Computed values

compound  symmetry  system  functional  cell volume per atom [A^3/atom]  measured
Al4P3Bi  I-42m  -  r2SCAN  23  -
Au-Ag-Cu-Sn compound Au3Ag4Cu2Sn3  P3m1  -  PBEsol  18  -
In2S2Te  R3m  -  optB88-vdW  26  -
barium aluminum oxide Ba2Al2O5  P4/mmm  at 20 GPa  r2SCAN  12  -
cesium cobalt chloride CsCoCl3  P6_3/mmc  +0.75% biaxial strain in the (0001) plane  MACE-MPA-0 (machine-learned potential)  29  unstrained CsCoCl3 (P63/mmc): volume = 27.09 Å³/atom (diffraction)
plutonium boride PuB12  Fm-3m  -  PET-OMat-S (machine-learned potential)  8  -
ZrVSi2O7  C2  spins alternating (001) planes  PBEsol  12  -
C14H8O2  P21/c  -  rVV10  9  volume = 9.96 Å³/atom (diffraction)